{"compound": "trigonal WTaSeTe3", "space_group": "P3m1, No. 156", "method": "DFT (LDA)", "density of states within about 0.2 eV of the Fermi level [states/eV per atom]": 0.626}
{"compound": "rhombohedral GaSc3O6", "space_group": "R3, No. 146", "system": "(0001) biaxial strain, ε = +2%", "method": "DFT (r2SCAN)", "volume [Å³ per atom]": 11}
{"compound": "tetragonal WSnO4", "space_group": "P4/mmm, No. 123", "system": "(110) biaxial strain, ε = +1.2%", "method": "PET-OMAD-S (machine-learned potential)", "volume [Å³ per atom]": 11, "lab value": "unstrained WSnO4 (Pnna): volume 13.65 Å³/atom (diffraction)"}
{"compound": "trigonal TiNbCN", "space_group": "P3m1, No. 156", "method": "rSCAN", "density of states within about 0.2 eV of the Fermi level [states/eV per atom]": 0.537}
{"compound": "CsCl-type CdLa", "space_group": "Pm-3m, No. 221", "method": "DFT (PBEsol)", "density of states within about 0.2 eV of the Fermi level [states/eV per atom]": 1.303, "mean Fermi velocity [10⁵ m/s]": 3.331, "shear modulus (Hill average) [GPa]": 18.16, "Young's modulus (Hill average) [GPa]": 48.59, "elastic constant C11 [GPa]": 58.05, "elastic constant C12 [GPa]": 45.75}
{"compound": "cubic vanadium nitride (VN)", "space_group": "Fm-3m, No. 225", "method": "DFT (PBEsol)", "volume [Å³ per atom]": 8, "lab value": "volume 8.77 Å³/atom (diffraction)"}
{"compound": "trigonal In4Ga4SSe7", "space_group": "P3m1, No. 156", "system": "(0001) biaxial strain, ε = -0.75%", "method": "r2SCAN+D3(BJ)", "volume [Å³ per atom]": 26}
{"compound": "monoclinic Sn2Ge2SeTe3", "space_group": "Pm, No. 6", "system": "(001) biaxial strain, ε = +0.5%", "method": "GW (G0W0@PBE)", "computed band gap [eV]": 0.6}
{"compound": "hexagonal aluminum phosphide (AlP)", "space_group": "P-6m2, No. 187", "method": "rev-vdW-DF2", "volume [Å³ per atom]": 21}
{"compound": "Ga2PBr", "space_group": "P-6m2", "method": "rev-vdW-DF2", "computed band gap [eV]": 0.7}
{"compound": "BSb", "space_group": "F-43m", "method": "DFT (PBE)", "remark": "without LO-TO splitting", "highest zone-center phonon frequency [cm⁻¹]": 586}
{"compound": "Sn3Sb5", "space_group": "P4mm", "method": "DFT (LDA)", "density of states within about 0.2 eV of the Fermi level [states/eV per atom]": 0.289}
{"compound": "tetragonal PdNi3", "space_group": "P4/mmm, No. 123", "system": "-3.6% strain along [110], no Poisson relaxation", "method": "AM05", "computed band gap [eV]": 0.0}
{"compound": "trigonal HfSiC2", "space_group": "P3m1, No. 156", "method": "DFT (PBE)", "remark": "doubtful", "lattice constant c [Å]": 11.12}
{"compound": "HfZrS2Se2", "system": "two-dimensional crystal, isotropic in-plane strain of +1.5%", "method": "DFT (PBE)", "electron affinity [eV]": 5.1}
{"compound": "CrB-type calcium monosilicide", "system": "-1% uniaxial deformation along [010]", "method": "DFT (PBE)", "lattice constant a [Å]": 4.556, "lattice constant b [Å]": 10.66, "lattice constant c [Å]": 3.909, "density [g/cm³]": 2.385, "mean distance to the nearest neighbour [Å]": 2.772, "shortest distance from Ca to its first shell of neighbours [Å]": 3.092, "lab value": "CaSi (Cmcm): a = 4.59, b = 10.795, c = 3.91 Å (diffraction, on the paper's own axes); unstrained CaSi (orthorhombic, Cmcm): density 2.32 g/cm³"}
{"compound": "orthorhombic scandium tantalate (ScTaO4)", "space_group": "Cmmm, No. 65", "method": "WC", "lowest optical phonon at the zone centre (negative if imaginary) [cm⁻¹]": 37.81}
{"compound": "ZIS (ZnIn2S4)", "system": "two-dimensional crystal, isotropic in-plane strain of -2.4%", "method": "PET-MAD-S 1.6 (machine-learned potential)", "lowest optical phonon at the zone centre (negative if imaginary) [cm⁻¹]": 13.47}
{"compound": "Mo3VS7Se", "space_group": "P3m1", "system": "-1% biaxial strain in the (0001) plane", "method": "DFT (LDA)", "remark": "doubtful", "volume [Å³ per atom]": 17}
{"compound": "face-centered cubic hafnium", "method": "DFT (PBE)", "density of states within about 0.2 eV of the Fermi level [states/eV per atom]": 1.490, "shear modulus (Hill average) [GPa]": 46.28, "Young's modulus (Hill average) [GPa]": 120.7, "energy relative to the hcp structure [meV/atom]": 73.26, "Poisson's ratio (Hill average)": 0.304, "longitudinal speed of sound in a polycrystal [km/s]": 3.528, "lab value": "Hf (P63/mmc): shear modulus 54.7 GPa (298 K, ultrasonic interferometry), longitudinal speed of sound 3.86 km/s (ultrasonic); Hf (hcp, P63/mmc): Young's modulus 138 GPa (294 K), Poisson's ratio 0.289"}
{"compound": "4H-copper", "method": "GFN1-xTB (tight binding)", "volume [Å³ per atom]": 14, "lab value": "Cu (Fm-3m): volume 11.81 Å³/atom (diffraction)"}
{"compound": "B2AlP2As", "space_group": "P3m1", "system": "+1.2% uniaxial strain along [0001]", "method": "DFT (PBEsol)", "volume [Å³ per atom]": 15}
{"compound": "orthorhombic La2CdSi", "space_group": "Amm2, No. 38", "method": "RPBE", "formation energy [eV per atom]": -0.5}
{"compound": "monoclinic yttrium niobate (YNbO4)", "space_group": "P21, No. 4", "system": "(001) biaxial strain, ε = -2%", "method": "DFT (PBEsol)", "volume [Å³ per atom]": 11, "lab value": "unstrained YNbO4 (C2/c): volume 12.36 Å³/atom (diffraction)"}